When K2CuIn3Se6 in C2/c is calculated with r2SCANh, the lattice parameter a is 11.534 Å, the unit-cell edge length b is 11.545 Å, the lattice parameter c is 21.391 Å and the crystallographic angle β is 97.74 deg.

We ran DFT-PBEsol on K2AgVS4 in Fddd and found that its formation energy from the elements is -0.95 eV per atom.

As measured, ScAu (Pm-3m) has a formation enthalpy of -152 kJ/mol. We ran vdW-DF2 on ScAu in Pm-3m and found that its formation energy from the elements is -0.84 eV per atom.

We ran r2SCAN+D4 on RhSi in P2_1/c and found that its calculated band-gap energy is 0.00 eV.

In experiments on Ba2SiO4 (Pnma), the formation enthalpy is -544.8 kcal/mol, or -3.375 eV/atom. We ran optB86b-vdW on orthorhombic Ba2SiO4 and found that its formation energy from the elements is -3.19 eV per atom.

When celestine (SrSO4) in Pnma is calculated with DFT-PBE, the high-frequency dielectric constant is 2.76.

In experiments on Ba2SmInTe5 (Cmc21), a = 4.535, b = 20.151, c = 14.086 Å (153 K, diffraction, on the paper's own axes). When Ba2SmInTe5 in Cmc2_1 is calculated with rVV10, the lattice parameter a is 4.626 Å, the unit-cell edge length b is 20.530 Å and the lattice parameter c is 14.324 Å.

When LuCd4O(BO3)3 in Cm is calculated with DFT (LDA), the lattice parameter a is 7.805 Å, the unit-cell edge length b is 15.479 Å, the lattice parameter c is 3.389 Å and the crystallographic angle β is 99.40 deg.

When Ag2GeS3 (Cmc21) is measured, the volume is 22.06 Å³/atom (diffraction). When Ag2GeS3 in Cmc2_1 is calculated with r2SCAN0, the volume is 22.4 Å³/atom.

As measured, CoSb2O6 (P42/mnm) has an optical gap of 1.82 eV (powder, UV-visible spectroscopy). We ran hybrid DFT (HSE06) on trirutile CoSb2O6 and found that its calculated band-gap energy is 1.99 eV.

We ran DFT (r2SCAN) on calcite-type GaBO3 and found that its cohesive energy is 5.85 eV per atom.

Experimentally, UO3 (Pm-3m) has a volume of 17.82 Å³/atom (diffraction). We ran DFT (LDA) on β-UO3 in P2_1 (remark: it relaxed far from the starting structure) and found that its volume is 13.7 Å³/atom.

We ran B3LYP on CeMoO4Cl in Pc and found that its calculated band-gap energy is 3.29 eV.

Experiment gives TbO2 (Fm-3m) a band gap of 2.0 eV (fluorite, powder, diffuse reflectance). When fluorite-type TbO2 (4f in valence) is calculated with revPBE, the calculated band-gap energy is 0.63 eV.

When sinoite (Si2ON2) is calculated with BLYP, the calculated band-gap energy is 4.85 eV.

When monoclinic Fe4Al13 is calculated with MS2, the m_spin(Fe) is 0.91 Bohr magnetons.